{"compound": "tetragonal Au3Zn", "space_group": "P4/mmm, No. 123", "measured": "Au3Zn (Cmce): volume = 16.26 Å³/atom (diffraction)", "method": "DFT-LDA", "volume [Å³ per atom]": 15.5}
{"compound": "monoclinic GaAlS2Se", "space_group": "Cm, No. 8", "system": "+1.2% strain applied along the [010] axis", "method": "DFT-LDA", "energy relative to the unstrained cell [meV/atom]": 0.811, "uniaxial stress, positive in tension [GPa]": 1.109}
{"compound": "orthorhombic Cl", "space_group": "Cmce, No. 64", "system": "pressure: 8 GPa", "method": "mTASK", "calculated smallest direct gap [eV]": 3.787}
{"compound": "triclinic KCdSbI5Br", "space_group": "P1, No. 1", "method": "PET-MAD-S 1.6+D3(BJ) (machine-learned potential)", "formation energy [eV per atom]": -1.06}
{"compound": "orthorhombic Nb2Pd3", "space_group": "Immm, No. 71", "method": "DFT (r2SCAN)", "remark": "without LO-TO splitting", "highest zone-center phonon frequency [cm⁻¹]": 208}
{"compound": "BaSrMo2O8", "space_group": "Pm", "system": "+0.8% biaxial strain in the (100) plane", "method": "DFT (r2SCAN)", "energy relative to the unstrained cell [meV/atom]": 0.335, "mean in-plane stress, positive in tension [GPa]": 0.413}
{"compound": "cubic InB3N4", "space_group": "P-43m, No. 215", "method": "DFT (PBEsol)", "bulk modulus [GPa]": 278}
{"compound": "hexagonal Y2Ag2Te", "space_group": "P-6m2, No. 187", "method": "MACE-MPA-0 (machine-learned potential)", "lowest optical phonon at the zone centre (negative if imaginary) [cm⁻¹]": 60.13}